DFT results

Compound  Symmetry  Case  Theory  Remark  Result  lab value
Heusler Pd2ZrIn  -  -  r2SCAN0  -  volume 18 Å³/atom  -
spinel MnFe2O4  Fd-3m  -  rev-vdW-DF2  -  elastic constant C33 202 GPa; elastic constant C44 65.1 GPa; elastic constant C66 65.1 GPa  -
2H-SnS2  P-3m1  on the r2SCAN+rVV10 structure  r2SCAN0  -  calculated least direct gap 3.64 eV  smallest direct gap 2.88 eV (CdI2 type (C6), direct transition, optical absorption)
wurtzite GaN  P63mc  -  PBE+D3  -  electronic permittivity 5.89  electronic permittivity 5.35 (hexagonal, 298 K)
CsCl-type thallous bromide  -  -  r2SCAN-L  without LO-TO splitting  top optical phonon 36 cm-1  zone-centre TO phonon 43 cm⁻¹ (table mostly at 300 K)
LiCrGe2O6  P21/c  -  BLYP  in its own antiferromagnetic order  net moment 0.0 μB/atom  -
δ-Y2S3  P21/m  -  r2SCAN+D4  -  volume 24 Å³/atom  volume 23.57 Å³/atom (293 K, diffraction)
arcanite (sulfate of potash)  -  -  vdW-DF-cx  without LO-TO splitting  top optical phonon 1123 cm-1  highest zone-centre phonon 1146 cm⁻¹ (powder, Raman)
Ta2AlC MAX phase  -  -  PBEsol, at 300 K with vibrations, on the crystal relaxed again in that  -  volume 14 Å³/atom  -
NaCl (table salt)  -  on the r2SCAN structure  evGW0  -  calculated least direct gap 8.99 eV  band gap 8.5 eV (NaCl structure, approximate value)
SmAlO3  Pnma  -  r2SCANh  -  static permittivity 19  static permittivity 19
ilmenite NaBiO3  R-3  -  r2SCAN+rVV10  -  energy of formation -1.3 eV/atom  -
cubic perovskite CsCaCl3  Pm-3m  on the r2SCAN+rVV10 structure  GLLB-SC  -  calculated least direct gap 9.89 eV  -
potassium red bronze (KMo3O9)  -  on the r2SCAN structure  DD-r2SCANH with spin-orbit coupling  -  calculated band gap 1.2 eV  -
Ba2GdInSe5  Cmc21, No. 36  -  HSEsol  -  spin moment of Gd 7.00 μB  -
Rb4Ge(P2S6)2  C2/c  -  HSE06  -  calculated band gap 3.4 eV  Rb4Ge(P2S6)2 (monoclinic): band gap 3.0 eV